First-principles data

Crystal & Symmetry & Case & observed & Method & Remark & Result \\
\hline
Pb7S2Se2Te3 & C2/m & neutral Te-on-Se antisite, 42-atom cell & - & HSE06 & - & theoretical largest Eg near the Fermi energy 0.862 eV; theoretical highest occupied to lowest unoccupied eigenvalue gap 0.862 eV \\
Ge2Hf3Ni2Si2 & Cm, No. 8 & - & - & AM05 & - & density of states N(E) averaged over approximately EF ± 0.4 eV 0.392 states/eV per atom \\
ordered Mg0.5Zn0.5Se & Pmc21, No. 26 & - & - & HSEsol & - & effective mass of electrons 0.17 m0 \\
LaPdGa & P-62m & (10-10) surface, 6.2 Å film & - & PET-OMat-S (machine-learned potential) & - & surface energy 0.90 J m-2 \\
Co5Fe & Cmmm, No. 65 & (010) surface, 21.0 Å film & - & HISS & - & magnetic moment per atom 2.06 μ_B/atom \\
Sb2Se3 & C2/m & - & Sb2Se3 (Pnma): bulk modulus = 30 GPa (powder, pressure-volume equation of state) & PET-OMat-S+D3(BJ) (machine-learned potential) & - & bulk elastic modulus 41 GPa \\
NbFeGe & Pnma & (001) surface, 10.5 Å film & - & PBEsol+SOC & doubtful: it includes the strain energy of another functional's geometry & surface energy 2.92 J m-2 \\
At2FLa & R3m, No. 160 & tellurium-for-astatine substitution (site 1 of 2), 1 in 14 & - & rVV10 & - & total magnetization of the cell 0.975 Bohr magnetons; largest local spin magnetic moment μ_spin 0.437 Bohr magnetons \\
ordered Cs0.5Rb0.5CdSb0.25As0.75 & I4mm, No. 107 & - & - & r²SCAN & - & effective mass of electrons 0.21 m0 \\
C3GaGeNSi2 & Pm, No. 6 & - & - & HSE06 & - & polycrystalline transverse sound velocity 5.936 km s⁻¹; θD from elastic constants 880.0 K \\
Ca6Se8Zr & Fm-3m, No. 225 & neutral hydrogen at an interstitial site, 30-atom cell & - & r²SCAN & doubtful: the moment doesn't fit the electron count, so bands are partly filled on this k-mesh & total magnetization of the cell 0.556 Bohr magnetons; largest local spin magnetic moment μ_spin 0.161 Bohr magnetons \\
C3CrTaZr & Imm2, No. 44 & - & - & r²SCAN & - & density of states N(E) averaged over approximately EF ± 0.4 eV 0.261 states/eV per atom; electron spin polarization in an energy window around EF 37.88 %; largest local spin magnetic moment μ_spin 2.400 Bohr magnetons \\